(011)-oriented CuInNiPt surface (Pmmm), spin-unpolarized by DFT-r2SCAN → E$_{vac}$ − E$_{F}$ 4.45 eV
(011)-oriented Ni$_{2}$Tb$_{2}$Zn surface (Immm), spin-unpolarized by DFT-r2SCAN → E$_{vac}$ − E$_{F}$ 2.93 eV
(310)-oriented NSbTi$_{3}$ surface (Pm-3m) by DFT-r2SCAN → E$_{vac}$ − E$_{F}$ 3.52 eV
Li2RhBi (F-43m), (110) surface by r2SCAN+rVV10 → E$_{vac}$ − E$_{F}$ 3.92 eV
(0001)-oriented Sc$_{2}$Si$_{3}$Zr$_{3}$ surface (P6$_{3}$/mcm) by DFT-r2SCAN → E$_{vac}$ − E$_{F}$ 3.04 eV
(0001)-oriented PtTe$_{2}$ surface (P-3m1) by r2SCAN+rVV10 → E$_{vac}$ − E$_{F}$ 4.49 eV [observed: PtTe2 (1T, P-3m1): work function = 4.65 eV (single crystal, (001) face, ultraviolet photoelectron spectroscopy)]
Hf4Zr5N10 (P63/mmc), (0001) surface by DFT-r2SCAN → E$_{vac}$ − E$_{F}$ 5.56 eV
(001)-oriented GeNbSc surface (P4/nmm) by DFT-r2SCAN → E$_{vac}$ − E$_{F}$ 2.56 eV
(100)-oriented Cu$_{2}$Pt$_{5}$Si surface (Pbam) by DFT-r2SCAN → E$_{vac}$ − E$_{F}$ 5.02 eV
(110)-oriented Al$_{2}$CuLi surface (Fm-3m) by DFT-r2SCAN → E$_{vac}$ − E$_{F}$ 3.30 eV
(114)-oriented Cu$_{4}$Ge$_{4}$Nd$_{3}$ surface (Immm) by DFT-r2SCAN → E$_{vac}$ − E$_{F}$ 3.75 eV
(210)-oriented Ga$_{2}$NaPt surface (Pnma) by r2SCAN+rVV10 → E$_{vac}$ − E$_{F}$ 3.51 eV